Crystal & Symmetry & Method & Remark & Result & measured \\
\hline
tavorite CoFLiO4S & - & r2SCAN+U & - & max. atomic moment 2.62 μ_B; magnetic polarization J 0.00 T; magnetic energy difference ΔE = E_other − EFM (lowest-energy other order) -7 meV per magnetic atom & - \\
F2Pd & I4_1/amd & PBE0 & - & net magnetic moment μ 0.00 μB per atom & - \\
MoBr3 & Pmmn & r2SCAN+rVV10 & - & max. atomic moment 1.87 μ_B; magnetic polarization J 0.00 T; magnetic energy difference ΔE = E_other − EFM (lowest-energy other order) -524.1 meV per magnetic atom & - \\
F3Tl & I4/mcm & DFT-r2SCAN & - & calculated smallest direct band-gap energy Eg,dir 1.84 eV & - \\
ReBe20B2 & Fd-3m & DFT-r2SCAN & - & net magnetic moment μ 0.00 μB per atom & - \\
F6HfHg & P4_2/mcm & DFT-HSE06 & - & atomic volume 14.2 Å³ per atom & - \\
Ni3S2SnTl & R-3m & DFT-r2SCAN & - & enthalpy of formation -0.35 eV/atom & - \\
B3NaO5 & Pc & DFT-PBE & - & atomic volume 10.6 Å³ per atom & B3NaO5 (P21/c): volume = 11.12 Å³/atom (diffraction) \\
Al3GaO6 & Pc & DFT-PBE & - & atomic volume 9.1 Å³ per atom & - \\
Co3Fe & Fm-3m & DFT-r2SCAN & - & net magnetic moment μ 2.14 μB per atom & - \\
BiSe2Tl & R-3m & r2SCAN+rVV10 & - & enthalpy of formation -0.41 eV/atom & - \\
PRu2 & Pnma & DFT-PBE & - & net magnetic moment μ 0.00 μB per atom & - \\
BaCa2F6 & Immm & DFT-HSE06 & - & calculated smallest direct band-gap energy Eg,dir 9.00 eV & - \\
CaGeSi & P3m1 & DFT-r2SCAN & - & atomic volume 22.2 Å³ per atom & - \\
CaNi2O6Pt & C2 & DFT-r2SCAN & the magnetic order is undecided & max. atomic moment 0.90 μ_B; magnetic polarization J 0.00 T; magnetic energy difference ΔE = E_other − EFM (lowest-energy other order) -0.3 meV per magnetic atom & - \\
Co2HHfMn & P4_2/mmc & DFT-r2SCAN & - & calculated band-gap energy 0.00 eV & - \\
Be4CuNb & Cmmm & DFT-r2SCAN & - & mass density 5.26 g/cc; energy of cohesion 4.42 eV/atom; D(EF) 0.32 per eV per atom & - \\
Br2HLu & P2_1/m & r2SCAN+rVV10 & - & atomic volume 21.9 Å³ per atom & - \\
F6MnPd & P-31c & r2SCAN+U & - & max. atomic moment 3.95 μ_B; magnetic polarization J 0.00 T; magnetic energy difference ΔE = E_other − EFM (lowest-energy other order) -21 meV per magnetic atom & - \\
Be2EuGe2Li2 & P6_3/mmc & r2SCAN+rVV10 & - & enthalpy of formation -0.41 eV/atom & - \\
AuLiP2Sr2 & P-6m2 & HSE06 with spin-orbit coupling & - & calculated band-gap energy 0.33 eV & - \\
CdI4Rb2 & P2_1/m & r2SCAN+rVV10 & - & mass density 4.20 g/cc; formation energy ΔEcp relative to the most competing phases 5 meV/atom; energy of cohesion 2.55 eV/atom & - \\
NaBaAs & Pnma & r2SCAN, of the electrons alone, at long wavelengths & - & n 2.800; birefringence Δn 0.033 & - \\
PbFeU6O16 & Imm2 & r2SCAN+U+rVV10 & - & enthalpy of formation -3.25 eV/atom & - \\